Computed values

NiTa$_2$C$_2$ (I4/mmm, No. 139) | r2SCAN meta-GGA | total magnetic moment per atom 0.00 Bohr magnetons per atom
Ag5AlS4 (P-421c) | r²SCAN+rVV10 | calculated density 5.93 g/cm^3 | decomposition energy (negative if stable) 57 meV per atom | energy of cohesion 3.56 eV per atom
Mn$_2$GeWO$_6$ (P$\bar{1}$, No. 2) | HSE06 hybrid DFT | average volume per atom 10.9 Å³ per atom
V$_3$SeF$_7$ (C2/c, No. 15) | r²SCAN+U | calculated density 3.70 g/cm^3 | decomposition energy (negative if stable) 58 meV per atom
SnPtS$_2$ (P2$_1$/c, No. 14) | r²SCAN+rVV10 | calculated density 7.59 g/cm^3 | decomposition energy (negative if stable) 175 meV per atom | energy of cohesion 4.35 eV per atom
TeO$_2$ (I$\bar{4}$2d, No. 122) | HSE06 hybrid DFT | theoretical smallest direct gap 3.31 eV [experiment: TeO2 (alpha-TeO2 (paratellurite), P41212): smallest direct gap 3.79 eV (powder, diffuse reflectance spectroscopy)]
LiCo2F6 (C2) | r²SCAN+U | theoretical smallest direct gap 1.72 eV
Mo$_2$SrO$_6$ (P1, No. 1) | r2SCAN meta-GGA | site magnetic moment (max.) 0.26 μ_B | volume magnetization μ$_{0M}$ 0.00 T | magnitude of the spin polarization at the Fermi level 13 %
rocksalt BaO | AFQMC on cohesion (with the RPA's size correction) | auxiliary-field QMC cohesive energy E$_{coh}$ 5.11 eV per atom | correlation share of E$_{coh}$ 40 % [experiment: cohesive energy 241 kcal/mol (298 K)]
(001) VNbAs$_2$ surface (P2$_1$/m, No. 11) | r2SCAN meta-GGA | electron work function 4.95 eV
Bi$_4$As$_2$S$_3$ (Pnma, No. 62) | HSE06+D3 | total magnetic moment per atom 0.00 Bohr magnetons per atom
Al$_3$MnCa$_2$ (C2, No. 5) | r2SCAN meta-GGA | theoretical E$_{gap}$ 0.00 eV